Computed values

- intermetallic Au5Sn [P-1]: r2SCAN volume 18 A^3/atom [observed: Au5Sn (R32): volume 17.88 Å³/atom (diffraction)]
- In2BiSbS6 [Pmn2_1], +0.75% biaxial strain parallel to (100): HSE06 lowest Γ-point phonon frequency excluding acoustic modes (imaginary reported as negative) 19.45 1/cm